Within GGA-PBEsol, a sheet of VSn3S8 (+0.75% biaxial strain in its plane) is found to have a mean distance to the nearest neighbour of 2.465 Å, a height between the outermost atoms of 2.963 Å, a shortest distance from Sn to its first shell of neighbours of 2.559 Å and a longest distance from Sn to its first shell of neighbours of 2.575 Å.

In2TeSe [R3m] was studied in PBE+D3(BJ), where its bulk modulus equals 25 GPa.

Within LAK, BrKNi<sub>2</sub>P [I4mm, No. 107] (at 2 GPa) is found to have a density of states within about 0.2 eV of the Fermi level of 0.591 states/eV per atom.

Within PBE+D3(BJ), ZnGeN2 [P-6m2] is found to have a volume of 12.9 Å³ per atom. In the lab, ZnGeN2 (Pna21) shows a volume of 11.40 Å³/atom (diffraction).

Within GGA-PBE, Hf2SnSiO8 [I-4m2] is found to have a lattice constant a of 6.747 Å, a lattice constant c of 6.417 Å, a density of 7.183 g/cm³ and a mean distance to the nearest neighbour of 1.852 Å.

Within SCAN, C<sub>2</sub>VW [Pmm2, No. 25] is found to have a density of states within about 0.2 eV of the Fermi level of 0.726 states/eV per atom and a mean Fermi velocity of 3.044 10⁵ m/s.

Li2TiF6 [P42/mnm] (-3% biaxial strain in the (001) plane) was studied in GGA-PBEsol, where its lowest optical phonon at the zone centre (negative if imaginary) equals 53.27 cm⁻¹.

Within PET-OMat-S (machine-learned potential), half-Heusler NiSbSc [F-43m, No. 216] is found to have a volume of 18.9 Å³ per atom.